Simulation summary

DFT (PBEsol) predicts that ZnSiN2 (space group R-3m, no. 166) (+1.5% uniaxial strain along [1-100]) has a longitudinal sound velocity v_l (polycrystalline) of 8.323 km/s, a polycrystalline shear wave velocity of 4.572 km/s and a Debye temperature Θ_D from the average sound velocity of 740.4 K.
HSE06@PBE gives MgCdSe2 (space group P3m1, no. 156) a calculated band gap of 2.24 eV.
revPBE+D3(BJ) gives 3R-AgInO2 a mean atomic volume of 14.9 Å³ per atom. When it is measured, the volume is 14.63 Å³/atom (diffraction).
PET-OMat-S (machine-learned potential) gives WC-type TaN (+2.25% uniaxial strain along [1-100]) (remark: without LO-TO splitting) a highest-frequency Γ mode without LO–TO splitting of 520 cm⁻¹.
DFT (PBEsol) gives fluorite-type AuGa2 (+3% biaxial strain in the (001) plane) a crystal density of 9.732 g/cm3, an average nearest-neighbor distance of 2.654 Å, a minimum first-shell distance around Au of 2.654 Å, a longest center-to-vertex distance in the Au coordination polyhedron of 2.654 Å and a strain perpendicular to the (001) plane of -3.966 %.
PW91 predicts that half-Heusler HfNiSn (space group F-43m, no. 216) (remark: without LO-TO splitting) has a highest-frequency Γ mode without LO–TO splitting of 220 cm⁻¹.
DFT (PBEsol) gives ZrNb2CN2 (space group I4/mmm, no. 139) a mean atomic volume of 11.2 Å³ per atom.
DFT (PBEsol) gives MgZn2Se3 (space group I-4m2) a static k value of 9.2.
PET-OMat-S (machine-learned potential) predicts that cristobalite-type BAsO4 (space group I-4, no. 82) (at 5 GPa) has a κ_l,avg (300 K) of 43.26 W/(m·K), a phonon thermal conductivity perpendicular to the c-axis at 300 K of 43.59 W/(m·K), a c-axis lattice thermal conductivity at 300 K of 42.59 W/(m·K) and a direction-averaged lattice contribution to the thermal conductivity at 300 K with every element isotopically pure of 43.42 W/(m·K).
DFT (PBEsol) predicts that MAX-phase Ti2AlN (at 10 GPa) has a mean atomic volume of 12.2 Å³ per atom.
PBE0@PBE gives NaNCO (space group R3m, no. 160) a calculated smallest direct gap of 6.823 eV.
r2SCAN meta-GGA predicts that δ-Pd2Al3 has a formation enthalpy of -0.81 eV/atom.